Simulation summary

At the MACE-MPA-0 (machine-learned potential) level, TaNb2VC4 (R3m) (remark: without LO-TO splitting) shows an ω_max(Γ) of 681 cm^-1.
As measured, PbO2 (P42/mnm) has a highest zone-centre phonon of 653 cm⁻¹ (Raman). At the SevenNet-l3i5 (machine-learned potential) level, beta-plumbic oxide (P42/mnm) (remark: without LO-TO splitting) shows an ω_max(Γ) of 560 cm^-1.
Experimentally, unstrained TiO2 (P42/mnm) has a highest zone-centre phonon of 828 cm⁻¹ (300 K, polarised Raman). According to PBE, brookite titanium(IV) oxide (Pbca) (under biaxial strain of +3% in the (100) plane, other dimensions fixed) (remark: without LO-TO splitting) has an ω_max(Γ) of 769 cm^-1.
At the PET-MAD-S 1.6 (machine-learned potential) level, CuAl (P-6m2) (ε = +2% along [1-100], all other strain components zero) (remark: without LO-TO splitting) shows an ω_max(Γ) of 305 cm^-1.
At the MACE-MPA-0 (machine-learned potential) level, Ga3AsSb2 (I-4m2) (on the lattice of In3AsSb2) (remark: without LO-TO splitting) shows an ω_max(Γ) of 175 cm^-1.
According to PBEsol, SnSi11 (P-4m2) (+3% biaxial strain in the (001) plane) (remark: without LO-TO splitting) has an ω_max(Γ) of 466 cm^-1.
Experimentally, unstrained Se (trigonal, P3121) has a highest zone-centre phonon of 237 cm⁻¹ (A1 mode, Raman scattering). At the LDA level, trigonal elemental selenium (-3.6% (0001) biaxial strain) (remark: without LO-TO splitting) shows an ω_max(Γ) of 190 cm^-1.
At the PBE+D3 level, Cd2SeTe (P3m1) (-1.5% (0001) biaxial strain) (remark: without LO-TO splitting) shows an ω_max(Γ) of 179 cm^-1.
According to PET-OMat-S+D3(BJ) (machine-learned potential), Ga2PAs (P3m1) (+4.5% shear strain between [11-20] and [1-100]) (remark: without LO-TO splitting) has an ω_max(Γ) of 347 cm^-1.
At the PBE+D3(BJ) level, ZrWS4 (P-6m2) (remark: without LO-TO splitting) shows an ω_max(Γ) of 407 cm^-1.
At the PET-OMAD-S (machine-learned potential) level, Ti2KCP (P4mm) (remark: without LO-TO splitting) shows an ω_max(Γ) of 568 cm^-1.
According to PET-OMAD-S (machine-learned potential), VNbCP (R3m) (remark: without LO-TO splitting) has an ω_max(Γ) of 659 cm^-1.
According to PBEsol, Zr2GeSiS2 (P-4m2) (+0.8% (001) biaxial strain) (remark: without LO-TO splitting) has an ω_max(Γ) of 318 cm^-1.
According to PBEsol, TeMoO6 (P4mm) (remark: without LO-TO splitting) has an ω_max(Γ) of 956 cm^-1.
Experimentally, unstrained ZnO (P63mc) has a highest zone-centre phonon of 551.7 cm⁻¹ (single crystal, 10 K, inelastic neutron scattering). At the Tersoff (force field) level, wurtzite zinc monoxide (uniaxial strain ε = +0.5% along [11-20]) (remark: without LO-TO splitting) shows an ω_max(Γ) of 669 cm^-1.
According to PBEsol, AlInPAs (R3m) (remark: without LO-TO splitting) has an ω_max(Γ) of 413 cm^-1.
According to r2SCAN, δ′-NbN (P63/mmc) (remark: without LO-TO splitting) has an ω_max(Γ) of 664 cm^-1.
At the LDA level, GeSb2Se4 (I-4m2) (remark: without LO-TO splitting) shows an ω_max(Γ) of 145 cm^-1.
At the PBEsol level, Pb2ZrTiO6 (P4mm) (remark: without LO-TO splitting) shows an ω_max(Γ) of 786 cm^-1.
According to PET-OMAD-S (machine-learned potential), In2GaAs3 (I-4m2) (remark: without LO-TO splitting) has an ω_max(Γ) of 235 cm^-1.
At the rev-vdW-DF2 level, Al2B2N3Sb (Pmm2) (remark: without LO-TO splitting) shows an ω_max(Γ) of 1396 cm^-1.
According to PBE, CaF2-type cobalt disilicide (uniaxial strain ε = +1% along [111]) (remark: without LO-TO splitting) has an ω_max(Γ) of 329 cm^-1.
At the PBE level, a sheet of WSSe (remark: without LO-TO splitting) shows an ω_max(Γ) of 411 cm^-1.
As measured, C (Fd-3m) has a highest zone-centre phonon of 1332.3 cm⁻¹ (diamond, Raman). According to WC, C (Fd-3m) (remark: without LO-TO splitting) has an ω_max(Γ) of 1305 cm^-1.
According to rigid-ion Morse (force field), Zr2TiSiO8 (Cmmm) (remark: without LO-TO splitting) has an ω_max(Γ) of 946 cm^-1.
At the PET-OMat-S (machine-learned potential) level, In2Ga8As5Sb5 (Cm) (remark: without LO-TO splitting) shows an ω_max(Γ) of 240 cm^-1.
At the MACE-MPA-0 (machine-learned potential) level, Sn2GeSi (P-4m2) (remark: without LO-TO splitting) shows an ω_max(Γ) of 295 cm^-1.
According to MEAM (force field), PtMo (P-6m2) (remark: without LO-TO splitting) has an ω_max(Γ) of 352 cm^-1.
According to LDA, RuMo (P4/mmm) (remark: without LO-TO splitting) has an ω_max(Γ) of 217 cm^-1.
At the r2SCAN level, HfSrSb2Se2 (P4mm) (remark: without LO-TO splitting) shows an ω_max(Γ) of 180 cm^-1.
According to SevenNet-0 (machine-learned potential), SnSi7C8 (P3m1) (remark: without LO-TO splitting) has an ω_max(Γ) of 860 cm^-1.
According to SevenNet-l3i5 (machine-learned potential), CrNb2Hf2C5 (R3m) (remark: without LO-TO splitting) has an ω_max(Γ) of 683 cm^-1.